K$_8$CmO$_6$ (R$\bar{3}$)
functional: DFT (r2SCAN)
volume: 18.7 Å³/atom

MgHf4Zn (P4/mmm)
functional: DFT (r2SCAN)
volume: 21.0 Å³/atom

Ti$_5$Ir$_4$Ga intermetallic (P4/mmm)
functional: DFT (r2SCAN)
volume: 15.1 Å³/atom

LaY$_2$Mg$_2$ intermetallic (Cmcm)
functional: DFT (r2SCAN)
volume: 30.3 Å³/atom

Co2MnV3(PO4)6 (P1)
functional: r²SCAN+U
volume: 11.9 Å³/atom

CaYbC$_2$Br (P$\bar{1}$)
functional: DFT (r2SCAN)
volume: 19.5 Å³/atom

barium bismuth palladium oxide (Ba$_2$BiPdO$_6$) (C2/m)
functional: DFT (r2SCAN)
volume: 16.2 Å³/atom

Tm$_2$S$_2$ICl (Pmm2)
functional: r²SCAN+rVV10
volume: 28.8 Å³/atom

Zr$_3$Rh$_2$Pd intermetallic (Cmmm)
functional: DFT (r2SCAN)
volume: 17.9 Å³/atom

V$_3$O$_5$F$_3$ (Cc)
functional: r²SCAN+U
volume: 11.2 Å³/atom

strontium iron fluoride (SrFe$_2$F$_6$) (C2/m)
functional: r²SCAN+U
volume: 14.8 Å³/atom

barium calcium lanthanum selenide (Ba$_2$CaLaSe$_4$) (P2/m)
functional: r²SCAN+rVV10
volume: 31.0 Å³/atom

sodium lithium copper fluoride (NaLiCuF$_4$) (Imma)
functional: r²SCAN+U
volume: 11.2 Å³/atom

potassium copper chromium selenide (KCuCrSe$_3$) (P2$_1$/m)
functional: DFT (r2SCAN)
volume: 23.2 Å³/atom

calcium platinum fluoride (CaPtF$_6$) (C2/m)
functional: DFT (r2SCAN)
volume: 16.3 Å³/atom
measured: CaPtF6 (R-3): volume 14.64 Å³/atom (diffraction)

K$_4$Al$_3$Si$_3$O$_{12}$Cl (P$\bar{4}$3n)
functional: DFT (r2SCAN)
volume: 17.4 Å³/atom

Ti$_2$Ni$_5$Cu intermetallic (I4/mmm)
functional: DFT (r2SCAN)
volume: 11.6 Å³/atom

WPd$_4$Ag intermetallic (Pmmm)
functional: DFT (r2SCAN)
volume: 15.2 Å³/atom

Tb2RuB6 (Pbam)
functional: DFT (r2SCAN)
volume: 10.8 Å³/atom

Y$_3$Sb$_5$O$_{12}$ (I$\bar{4}$3m)
functional: DFT (r2SCAN)
volume: 15.7 Å³/atom

Nb14MoAl (P4/mmm)
functional: DFT (r2SCAN)
volume: 17.7 Å³/atom

Au$_2$Ga$_{13}$ intermetallic (P$\bar{1}$)
functional: DFT (r2SCAN)
volume: 18.4 Å³/atom

zirconium ruthenium phosphide (ZrRu$_2$P$_2$) (I4/mmm)
functional: DFT (r2SCAN)
volume: 14.6 Å³/atom

C$_{12}$H$_{24}$MnN$_{10}$O$_{10}$ (P$\bar{1}$)
functional: r²SCAN+rVV10
volume: 8.6 Å³/atom